First-principles data

| Crystal | Symmetry | Functional | Least direct gap by QSGW [eV] | expt. |
|---|---|---|---|---|
| SrLa2Sc2O7 | I4/mmm | QSGW | 6.77 | - |
| rock-salt PbTe | Fm-3m | QSGW | 1.27 | smallest direct gap = 0.32 eV (rocksalt, 300 K, direct) |
| huntite-type yttrium aluminium borate | - | QSGW | 10.46 | optical gap = 7.29 eV (vacuum-ultraviolet transmission cutoff) |
| Zn3Ta2O8 | C2/c | QSGW | 7.18 | band gap = 4.5 eV (powder, UV-Vis diffuse reflectance) |
| Ca6Sn2O | Fm-3m | QSGW | 1.08 | - |
| Ag2HgGeTeSe3 | Cm | QSGW | 0.58 | - |
| HfZr3O8 | I-42m | QSGW | 7.49 | - |
| Mg2CdZnO4 | I-42m | QSGW | 5.26 | - |
| BaAg2SiS4 | I222 | QSGW | 3.26 | BaAg2SiS4 (I-42m): smallest direct gap = 2.7 eV (powder, diffuse reflectance) |
| pentafluorophosphorane (PF5) | P63/mmc | QSGW | 15.65 | - |
| Pb2Ti3O8 | C2/m | QSGW | 3.88 | - |
| luzonite-type In3GaAs4 | P-43m | QSGW | 0.72 | In0.75Ga0.25As (alloy, F-43m): band gap = 0.57 eV (12 K, band-to-band photoluminescence peak) |
| pyroxene CaZnGe2O6 | - | QSGW | 6.87 | - |
| AgInTe2 | I-42d | QSGW | 1.34 | smallest direct gap = 1.12 eV (300 K, absorption) |